Calculated properties

crystal	symmetry	theory	bulk modulus [GPa]	experiment
La2ThS5	Pnma	DFT (r2SCAN)	72	-
orthorhombic Mn3V2O8	-	r²SCAN+U	113	bulk modulus = 116 GPa (high-pressure XRD to 12 GPa)
SrCa2Rh	Pnma	DFT (r2SCAN)	29	-
Y4N3	R-3m	DFT (r2SCAN)	114	-
PdGeSe	P213	DFT-LDA	126	-
Zr4AuIn3	P4/mmm	DFT (r2SCAN)	110	-
La2InSb4	P-4m2	r²SCAN+rVV10	56	-
Na2[B(OH)4]Cl	P4/nmm	DFT (r2SCAN)	37	-
CuInSiTe4	I-4	r²SCAN+rVV10	38	-
Cd2ZnTe2S	Cmc2_1	r²SCAN+rVV10	52	-
La2Pt3Ge	R-3m	DFT (r2SCAN)	137	-
Bi6CoO12	P-1	DFT (r2SCAN)	70	-
Fe3Si2O8	P21/c	r²SCAN+U	131	-
AgSbTe	C2/m	r²SCAN+rVV10	36	-
TiO	Fm-3m	DFT (PBEsol)	250	-
ordered CuGa0.5Al0.5SeS	C2	DFT (r2SCAN)	78	-
BaMg2Pb2	P4/nmm	DFT (r2SCAN)	37	-
LaNi3Si2	P6_3/mmc	DFT (r2SCAN)	135	-
Mn2CrI4Br2	C2/m	DFT (r2SCAN)	13	-
YIr2Ga2	P4/nmm	DFT (r2SCAN)	155	-
Ca3Si2P4	P21/c	r²SCAN+rVV10	64	-
milotaite (PdSbSe)	-	DFT-LDA	109	-
CaV3O6	P21/c	r²SCAN+U	171	-
Sr5P8	C2/m	r²SCAN+rVV10	51	-